Computed values

With PET-OMat-S (machine-learned potential), we obtain for Ag3VTe4 [P-43m] (-2% biaxial strain in the (110) plane) a volume of 34 Å³ per atom.
With r2SCAN+D3(BJ)-ATM, we obtain for In5Ga2P5As2 [R3m] a volume of 25 Å³ per atom.
With r2SCAN+rVV10, we obtain for scandium(III) sulfide [R-3c, rhombohedral] a volume of 21 Å³ per atom.
With MS2, we obtain for CsLiCdS2 [P3m1, trigonal] a volume of 26 Å³ per atom.
With r²SCAN, we obtain for MgCdSSe [R3m, rhombohedral] (under biaxial strain of -0.75% in the (0001) plane) a volume of 25 Å³ per atom.
Calculations on palladium selenate [C2/c, monoclinic] (+2.4% strain applied along the [100] axis) with SevenNet-l3i5 (machine-learned potential) yield a volume of 17 Å³ per atom.
Calculations on PdNiO2 [R-3m] (+0.5% biaxial strain in the (0001) plane) with HSE yield a volume of 11 Å³ per atom.
With r²SCAN, we obtain for B3AlP3As [Amm2, orthorhombic] (at p = 4.5 GPa) a volume of 14 Å³ per atom.
With DFT-LDA, we obtain for LaCu2Ga3 [P6/mmm] a volume of 17 Å³ per atom.
With GGA-PBEsol, we obtain for NaTlAg2Te2 [P-3m1, trigonal] a volume of 27 Å³ per atom.
With optB88-vdW, we obtain for tetragonal Nb4N3 a volume of 12 Å³ per atom.
Calculations on GaBiO4 [Cmmm, orthorhombic] with r²SCAN yield a volume of 12 Å³ per atom.
Experimentally, NO2 (Im-3) at ambient pressure has a volume of 12.94 Å³/atom (100 K, diffraction). With rVV10, we obtain for nitrogen dioxide [Im-3, cubic] (at p = 2 GPa) a volume of 12 Å³ per atom.
Calculations on ScSb3Se4Te2 [Pm, monoclinic] with rev-vdW-DF2 yield a volume of 29 Å³ per atom.
Calculations on Zn2SnSiSbP3 [P1, triclinic] with r²SCAN yield a volume of 23 Å³ per atom.
Calculations on KLiBeTe2 [P3m1, trigonal] with r²SCAN yield a volume of 27 Å³ per atom.